First-principles data

Task: estimate the GGA-PBEsol result for Cd₂Mg₆S₅Se₃ in P3m1.
Answer: crystal density 3.271 g/cm^3, average nearest-neighbor distance 2.483 Å, a 4.109 Å, c-axis lattice parameter 26.66 Å and ⟨d⟩ from the Mg site to its 4 NNs 2.492 Å

Experimentally, HfNI (R-3m) has a = 3.689, c = 31.329 Å (single crystal, single-crystal X-ray diffraction).
Q: What does PBE+D3(BJ) give for β-HfNI?
A: The crystal density is 8.725 g/cm^3, the average nearest-neighbor distance is 2.441 Å, the a is 3.674 Å, the c-axis lattice parameter is 31.20 Å and the ⟨d⟩ from the I site to its 6 NNs is 3.199 Å.

Measurements on InS (Pnnm) find a density of 5.18 g/cm³.
Task: estimate the PBE+D3(BJ) result for InS in C2/m.
Answer: crystal density 5.306 g/cm^3, average nearest-neighbor distance 2.553 Å, a 11.69 Å, unit-cell parameter b 3.973 Å, c-axis lattice parameter 4.239 Å and β angle of the conventional unit cell 110.9 deg

Task: estimate the GGA-PBEsol result for RuNiSi₄ in P4/mmm.
Answer: crystal density 5.425 g/cm^3, average nearest-neighbor distance 2.354 Å, a 3.844 Å, c-axis lattice parameter 5.636 Å and ⟨d⟩ from the Ru site to its 8 NNs 2.429 Å

Task: estimate the GGA-PBE result for SmAgGa₃ in I4̄m2.
Answer: crystal density 7.492 g/cm^3, average nearest-neighbor distance 2.714 Å, a 4.338 Å, c-axis lattice parameter 11.01 Å and ⟨d⟩ from the Ag site to its 4 NNs 2.642 Å

Task: estimate the GGA-PBE result for hexagonal BaZrSe₃.
Answer: crystal density 5.304 g/cm^3, average nearest-neighbor distance 2.882 Å, a 7.233 Å, c-axis lattice parameter 6.432 Å and ⟨d⟩ from the Se site to its 2 NNs 2.698 Å

Q: What does GGA-PBEsol give for WMoO₅ in C2/m (C2/m order with 71% unlike pairs)?
A: The crystal density is 6.511 g/cm^3, the average nearest-neighbor distance is 1.893 Å, the a is 7.495 Å, the unit-cell parameter b is 7.573 Å, the c-axis lattice parameter is 6.732 Å and the β angle of the conventional unit cell is 106.2 deg.

Q: What does GGA-PBEsol give for Sr₂TiN₂I₂ in I4/mmm?
A: The crystal density is 5.249 g/cm^3, the average nearest-neighbor distance is 2.521 Å, the a is 4.141 Å, the c-axis lattice parameter is 18.63 Å and the average I-site bond length (first coordination sphere) is 3.112 Å.